formula & space group & case & theory & remark & result & expt. \\
\hline
gahnite (ZnAl$_2$O$_4$) & - & -2.4% uniaxial strain parallel to [001] & MACE-MPA-0 (machine-learned potential) & - & atomic volume 9.7 A^3/atom & unstrained ZnAl2O4 (Fd-3m): volume = 9.44 Å³/atom (diffraction) \\
LiCoOSe & R3m & at 3 GPa & GGA-PBEsol & - & wavenumber of the lowest-lying optical phonon at the Brillouin zone centre (negative if imaginary) 193.2 cm^-1 & - \\
WS$_2$ & P6$_3$/mmc & (0001) plane strained biaxially by -2.4% & PBE0@PBE & - & computed band gap E$_g$ 2.05 eV & unstrained WS2 (2H, P63/mmc): band gap = 1.35 eV (single crystal, 300 K, indirect, optical absorption) \\
3R-CuRhO$_2$ & - & - & GW (G₀W₀@PBE) & - & computed min. direct gap 1.773 eV & - \\
Pb$_2$SnZrO$_6$ & P4/mmm & P = 12 GPa & SevenNet-0 (machine-learned potential) & - & atomic volume 13.5 A^3/atom & - \\
ZrSi$_2$CGe$_2$ & Imm2 & - & DFT-LDA & without LO-TO splitting & highest phonon wavenumber at q = 0 (without LO–TO splitting) 747 cm^-1 & - \\
AlSc$_2$N$_3$ & C2/m & - & r2SCAN meta-GGA & - & atomic volume 10.4 A^3/atom & - \\
Bi$_2$TiFeO$_6$ & Amm2 & - & GGA-PBE & - & heat of formation -1.68 eV per atom & - \\